- rhombohedral AgCuTa2O6 in R32: MACE-MPA-0 (machine-learned potential) (remark: without LO-TO splitting) highest phonon wavenumber at q = 0 (without LO–TO splitting) 850 1/cm
- orthorhombic Hf3MoN4 in Pmn21, +2.4% uniaxial strain along [001]: DFT-PBE density of electronic states g(E) within roughly 0.4 eV on either side of the Fermi level 0.390 states/eV per atom
- CaAl2 in P6/mmm, started as P6/mmm: PET-MAD-S 1.6 (machine-learned potential) bulk elastic modulus 47 GPa; vs experiment: CaAl2 (Fd-3m): bulk modulus 47 GPa
- rhombohedral potassium metaniobate in R3m: DFT (LDA) computed bandgap 2.15 eV
- WMoCoB2 in Cmmm: DFT-PBEsol average volume per atom 10.1 A^3/atom
- rhombohedral ScNbCo2Sn2 in R3m: PET-OMat-S (machine-learned potential) bulk elastic modulus 113 GPa
- trigonal MgAl2CSi in P3m1, at 3 GPa: PET-MAD-S 1.6 (machine-learned potential) average volume per atom 14.7 A^3/atom
- cristobalite-type boron orthophosphate: BLYP (remark: doubtful) harmonic average of the effective mass of holes over crystal directions 3.963 mₑ
- trigonal ScGe2InTe5 in P3m1: DFT-PBEsol (remark: doubtful) density of electronic states g(E) within roughly 0.2 eV on either side of the Fermi level 0.148 states/eV per atom
- monoclinic ordered Ga0.75Al0.25N in Pm, at 20 GPa: DFT-PBEsol lattice parameter a 4.994 Å, length of lattice vector b 3.075 Å, length of lattice vector c 5.321 Å, ρ_calc 5.938 g/cc, mean distance to the closest neighbouring atom 1.864 Å, min. Al–1NN distance 1.841 Å
- wurtzite aluminium arsenide in P63mc: DFT-PBEsol frequency of the lowest Γ-point optical mode (negative values denote imaginary frequencies) 67.03 1/cm, average high-frequency dielectric constant 9.541; vs experiment: AlAs (phase not stated): electronic permittivity 8.16 (printed as refractive index squared)
- monoclinic silicon(IV) oxide (SiO2) in C2/c, -4.5% uniaxial strain along [010]: MACE-MPA-0+D3(BJ) (machine-learned potential) average volume per atom 13.3 A^3/atom; vs experiment: unstrained SiO2 (C2/c): volume 17.22 Å³/atom (diffraction)
- monoclinic Co3NiC2 in Pm, +2.4% biaxial strain in the (001) plane, other dimensions held: DFT-PBEsol density of electronic states g(E) within roughly 0.2 eV on either side of the Fermi level 0.667 states/eV per atom, average in-plane stress (tensile positive) 12.81 GPa
- hexagonal ordered AlSe0.5S0.5 in P-6m2: PET-OMAD-S+D3(BJ) (machine-learned potential) bulk elastic modulus 38 GPa
- trigonal Sc2InN3 in P-3m1: DFT-PBE relative energy taking the C2/m atomic ordering with 50% unlike-species pairs as zero -10.26 meV atom⁻¹
- In2AlGaN4 in P3m1: DFT-PBEsol harmonic average of the effective mass of holes over crystal directions 0.271 mₑ